We ran DFT-PBE on a sheet of GeSSe (remark: without LO-TO splitting) and found that its top zone-centre optical mode is 360 1/cm.

We ran MACE-MPA-0+D3(BJ) (machine-learned potential) on ordered W0.5Mo0.5S2 [No. 160] (-2.4% biaxial strain in the (0001) plane) and found that its mean atomic volume is 17.0 Å³/atom.

We ran DFT-PBE on MgGa2GeN4 [I-4] (+0.75% biaxial strain in the (001) plane) and found that its strain energy per atom is 0.822 meV atom⁻¹ and its mean in-plane stress (negative in compression) is 1.464 GPa.

We ran LDA+U on Sn5Mg3O8 [No. 99] and found that its conduction-band effective mass is 0.60 m₀.

When TaNbO5 [No. 12] (at 2 GPa) is calculated with DFT-r2SCAN, the lattice parameter along the a axis is 7.656 Å, the b-axis lattice constant is 7.702 Å, the c is 6.806 Å, the D_calc is 6.117 g cm⁻³, the mean nearest-neighbour distance is 1.922 Å and the minimum first-shell distance around O is 1.881 Å.

When rock salt lithium chloride (-1% uniaxial strain along [111]) is calculated with PET-MAD-S 1.6 (machine-learned potential), the lowest zone-centre optic mode frequency (negative when imaginary) is 192.9 1/cm.

When NaLiV4O8 [No. 216] is calculated with DFT-PBE, the electronic DOS in a window of about ±0.4 eV centered on the Fermi energy is 0.598 states/eV per atom, the spin polarization near the Fermi level is 81.53 % and the highest spin magnetic moment among all atomic sites is 1.370 μ_B.

We ran DFT-PBEsol on Co3Cu3Ni2 [No. 25] and found that its mean atomic volume is 10.7 Å³/atom.

We ran PBE+D4 on rock salt lanthanum arsenide [No. 225] (-0.5% biaxial strain in the (110) plane) (remark: doubtful) and found that its electronic DOS in a window of about ±0.2 eV centered on the Fermi energy is 0.116 states/eV per atom.

We ran DFT-PBE on ordered Mg0.25Zn0.75O [No. 25] (+1.6% uniaxial strain along [100], other dimensions held) and found that its mean nearest-neighbour distance is 2.003 Å, its minimum first-shell distance around Zn is 2.004 Å and its first-shell Zn bond distance (max.) is 2.020 Å.

When Mg4SSeTe2 [Pm] is calculated with PET-OMat-S+D3(BJ) (machine-learned potential), the modulus of rigidity (Hill average) is 12.13 GPa, the isotropic Young's modulus in the Voigt–Reuss–Hill (VRH) scheme is 33.29 GPa, the polycrystalline Poisson's ratio ν (Hill average) is 0.372, the longitudinal wave velocity of the polycrystalline aggregate is 4.173 km s⁻¹, the polycrystalline transverse sound velocity is 1.885 km s⁻¹ and the Debye temperature derived from elastic moduli is 208.0 K.

When IrNiSi2 [Pmm2] (+2% biaxial strain in the (001) plane, other dimensions held) is calculated with optB88-vdW, the electronic DOS in a window of about ±0.2 eV centered on the Fermi energy is 0.293 states/eV per atom and the ⟨vF⟩ is 5.368 10⁵ m/s.

When PbMgSe2 [No. 156] (on the lattice of PbCdSe2) is calculated with HSE06@PBE, the theoretical smallest valence-to-conduction band gap at the same k-point is 1.936 eV.

When an atomically thin sheet of Sb3In2GaSe6Te3 is calculated with DFT-HSE06, the theoretical bandgap energy is 0.89 eV.

When VTa5C6 [P-3m1] is calculated with PET-OMAD-S (machine-learned potential), the compression modulus is 301 GPa.

We ran DFT-PBEsol on ordered Sn0.5Ge0.5 [No. 166] and found that its E_form is 0.11 eV atom⁻¹.

We ran MACE-MPA-0 (machine-learned potential) on La5Ge3 [No. 193] and found that its mean atomic volume is 29.9 Å³/atom.

When beta-CoGa (+0.8% uniaxial strain along [111]) is calculated with PET-MAD-S 1.6 (machine-learned potential), the strain energy per atom is 0.582 meV atom⁻¹ and the longitudinal stress in uniaxial tension (+) or compression (−) is 2.015 GPa.

When B2NSb [No. 164] is calculated with DFT-r2SCAN, the electronic DOS in a window of about ±0.2 eV centered on the Fermi energy is 0.208 states/eV per atom.

We ran DFT-PBE on YFe4P2 [No. 136] and found that its net spin moment is 0.50 μB per atom.

We ran SevenNet-l3i5 (machine-learned potential) on VSe2 [P-3m1] (remark: doubtful: it includes the strain energy of another functional's geometry) and found that its E_form is -0.64 eV atom⁻¹.

In experiments on Cu2O (Pn-3m), the volume is 12.97 Å³/atom (diffraction). When dicopper oxide [No. 166] is calculated with PBEsol+D3(BJ) (remark: doubtful: it relaxed to a cell whose proportions differ from the given one's by over 8%), the mean atomic volume is 17.9 Å³/atom.

We ran DFT-PBEsol on Ta3Nb3V2N8 [No. 156] and found that its electronic DOS in a window of about ±0.4 eV centered on the Fermi energy is 0.135 states/eV per atom.

We ran PW91 on SrCaZr2O6 [No. 123] and found that its conduction-band effective mass is 0.50 m₀.